GFN1-xTB (tight binding) predicts that 24R-silicon carbide (space group R3m) (+2.4% [0001]/[1-100] shear strain) has a theoretical smallest direct gap of 2.779 eV. Measurements on unstrained SiC (3C, F-43m) find a smallest direct gap of 6.0 eV (298 K). LDA gives open-framework Si (Si24) (space group Cmcm) a theoretical smallest direct gap of 0.517 eV. When Si (Cmcm) is measured, the smallest direct gap is 1.39 eV (powder, optical absorption edge). HSE06@PBE gives monoclinic PbGe3Te4 (space group Pm) a theoretical smallest direct gap of 0.905 eV. PBEsol0 predicts that hexagonal germanium oxide (space group P6222) (same cell size and shape as TiO2) has a theoretical smallest direct gap of 3.776 eV. When unstrained GeO2 (rutile, P42/mnm) is measured, the band gap is 4.68 eV.